Nb2O5 (No. 25) | GGA-PBEsol | calculated band gap 1.36 eV [lab value: Nb2O5 (phase not stated): band gap = 3.49 eV]
Na2O6OsV (No. 166), in the Na2NbOsO6 lattice | GGA-PBE | calculated band gap 0.00 eV
HfO4Zr (No. 115), (001) in-plane biaxial strain of +1.6% | GW (G₀W₀@LDA) | calculated band gap 5.78 eV
wurtzite BP (No. 186) | HSE06@PBE | calculated band gap 1.70 eV [lab value: BP (F-43m): band gap = 2.0 eV (298 K)]
cubic double perovskite Ba2BiO6Ta, (001) in-plane biaxial strain of +0.8% | HSE | calculated band gap 3.79 eV [lab value: Ba2BiO6Ta (R-3): band gap = 3.2 eV (film, 40 nm, optical absorption)]
S5TaV (No. 6) | HSE | calculated band gap 0.00 eV
Li2Se2V (No. 115) | DFT-LDA | calculated band gap 0.00 eV
O3PbTi (No. 221), in the PbZrO3 lattice | GW (G₀W₀@LDA) | calculated band gap 2.47 eV
MoTaW2 (No. 35) | WC | calculated band gap 0.00 eV
AlGa2InO6 (No. 8), (001) in-plane biaxial strain of +0.5% | GGA-PBEsol | calculated band gap 2.27 eV
AgOSSc (No. 156) | r²SCAN (remark: doubtful: so small a gap may close between the k-points) | calculated band gap 0.10 eV
In2Te3 (No. 44), uniaxial strain ε = +3% along [001] | PBEsol0 | calculated band gap 1.19 eV [lab value: unstrained In2Te3 (α, F-43m): band gap = 1.1 eV (298 K)]